| Formula | Space group | Case | observed | Method | Remark | Result |
|---|---|---|---|---|---|---|
| Cd₂Zn₃S₃Se₂ | Cm, no. 8 | arsenic-on-sulfur substitution (As_S) (next to 4 Zn), 1/9 substitution | - | HSE06 | - | calculated widest gap near the Fermi level 1.715 eV; calculated gap between filled and empty levels 0.000 eV |
| W₂Mo₂Se₇Te | Pm, no. 6 | neutral selenium vacancy (V_Se) (site 7 of 7), 24 atoms/cell | - | HSE06@PBE | - | calculated widest gap near the Fermi level 0.696 eV; calculated gap between filled and empty levels 0.696 eV |
| chalcopyrite magnesium silicon arsenide | I4̄2d, no. 122 | neutral magnesium-on-silicon antisite (Mg_Si), 32 atoms/cell | undoped MgSiAs2 (I-42d): band gap 1.83 eV | HSE06+D3(BJ) | doubtful: the moment doesn't fit the electron count, so bands are partly filled on this k-mesh | calculated widest gap near the Fermi level 1.555 eV; calculated gap between filled and empty levels 0.000 eV; net spin moment of the cell 1.7 μB; largest spin moment on one atom 0.146 μB |
| zincblende gallium(III) nitride | F4̄3m, no. 216 | iron-on-gallium substitution (Fe_Ga), 1/16 substitution | undoped GaN (zincblende, F-43m): band gap 3.28 eV | PBE0 | - | calculated widest gap near the Fermi level 3.549 eV; calculated gap between filled and empty levels 3.549 eV; net spin moment of the cell 5 μB; largest spin moment on one atom 3.741 μB |
| MgGaAlSe₄ | I4̄, no. 82 | neutral gallium-on-aluminum antisite (Ga_Al), 35 atoms/cell | - | AM05 | - | calculated widest gap near the Fermi level 2.232 eV; calculated gap between filled and empty levels 2.232 eV |
| BaSi2 | Pnma | Ga substituting for Si (site 3 of 3), 1 in 16 | undoped BaSi2 (Pnma): band gap 1.3 eV | PBE+D4 | - | calculated widest gap near the Fermi level 0.451 eV; calculated gap between filled and empty levels 0.000 eV |
| Na₂H₆SeSO₁₀ | P1, no. 1 | mercury-on-sodium substitution (Hg_Na) (site 1 of 2), 1/4 substitution | - | HSE06 | - | calculated widest gap near the Fermi level 2.841 eV; calculated gap between filled and empty levels 1.316 eV; net spin moment of the cell 1 μB; largest spin moment on one atom 0.284 μB |
| GaAl₂N₃ | P6₃mc, no. 186 | germanium-on-gallium substitution (Ge_Ga), 1/8 substitution | GaAl2N3 (alloy, P63mc): band gap 4.87 eV (film, optical transmittance and reflectance) | LDA | - | calculated widest gap near the Fermi level 2.650 eV; calculated gap between filled and empty levels 0.000 eV |
| Al₄P₂AsSb | P1, no. 1 | - | - | HSE06@PBE | - | calculated widest gap near the Fermi level 1.404 eV; calculated gap between filled and empty levels 1.404 eV |
| Ge₂Si₃ | Cm, no. 8 | phosphorus-on-silicon substitution (P_Si) (next to 1 Ge and 3 Si), 1/18 substitution | - | GFN1-xTB (tight binding) | - | calculated widest gap near the Fermi level 0.361 eV; calculated gap between filled and empty levels 0.000 eV |
| WMoS3Se | P3m1 | Fe substituting for Mo, 1 in 4 | - | PBE0 | - | calculated widest gap near the Fermi level 0.724 eV; calculated gap between filled and empty levels 0.724 eV; net spin moment of the cell 2 μB; largest spin moment on one atom 2.988 μB |
| Pb₃ZrTi₂O₉ | P4mm, no. 99 | neutral lead-on-titanium antisite (Pb_Ti) (site 1 of 2), 30 atoms/cell | - | LDA | - | calculated widest gap near the Fermi level 1.429 eV; calculated gap between filled and empty levels 1.429 eV |
| Ga₃Al₃P₅As | Pmm2, no. 25 | - | - | HSE06+D3(BJ) | - | calculated widest gap near the Fermi level 2.156 eV; calculated gap between filled and empty levels 2.156 eV |
| SnGeSi₄ | P2₁, no. 4 | - | - | HSE06@PBE | - | calculated widest gap near the Fermi level 1.005 eV; calculated gap between filled and empty levels 1.005 eV |
| Bi2InSbTe6 | - | Pb substituting for Bi (site 1 of 2) in a sheet, 1 in 4 | - | PBE+D3(BJ) | doubtful: the moment doesn't fit the electron count, so bands are partly filled on this k-mesh | calculated widest gap near the Fermi level 0.378 eV; calculated gap between filled and empty levels 0.000 eV |
| In₃AlP₄ | Pmm2, no. 25 | neutral aluminum vacancy (V_Al), 32 atoms/cell | In3AlP4 (alloy, P63mc): band gap 2.05 eV (nanostructure, 300 K, cathodoluminescence) | PBEsol | doubtful: the moment doesn't fit the electron count, so bands are partly filled on this k-mesh | calculated widest gap near the Fermi level 0.834 eV; calculated gap between filled and empty levels 0.000 eV |